AtCl3 (space group Cmc2_1), +3.6% shear strain between [100] and [001] by HSE06+D3 (remark: doubtful: it relaxed to a cell whose proportions differ from the given one's by over 8%) → theoretical band gap 2.5 eV
AgCu2I4 (space group P-42m), -2.4% biaxial strain in the (001) plane by PBEsol+D3(BJ) (remark: doubtful: the average over energy may be far from the value at the Fermi level itself, and can even change the other way) → density of states within about 0.2 eV of the Fermi level 0.789 states/eV per atom
BiSb3O8 (space group C2), +1% biaxial strain in the (001) plane by r²SCAN → lattice constant a 12.19 Å, lattice constant b 4.936 Å, lattice constant c 5.417 Å, density 7.402 g/cm³, mean distance to the nearest neighbour 2.009 Å, shortest distance from O to its first shell of neighbours 1.977 Å
TiCu2Ga (space group P4/mmm) by PBEsol → formation energy -0.2 eV/atom
CaSnS2 (space group P4/mmm), -1.5% biaxial strain in the (001) plane by r²SCAN → lattice constant a 4.012 Å, lattice constant c 5.781 Å, density 3.978 g/cm³, mean distance to the nearest neighbour 2.837 Å, shortest distance from S to its first shell of neighbours 2.837 Å, longest distance from S to its first shell of neighbours 2.890 Å
AcZn2PN4 (space group I-42m), +2.25% biaxial strain in the (100) plane by r²SCAN → volume 13 Å³/atom
HfS3 (hafnium trisulfide) (space group P2_1/m) by SOGGA11-X → theoretical smallest direct gap 3.733 eV; vs experimental value: HfS3 (monoclinic ZrSe3-type, P21/m): smallest direct gap = 2.3 eV (nanostructure, UV-vis-NIR absorption)
YHCl2 (space group P6_3/mmc) by optB88-vdW → elastic constant C13 9.24 GPa, elastic constant C33 33.44 GPa, elastic constant C44 8.03 GPa, Poisson's ratio (Hill average) 0.247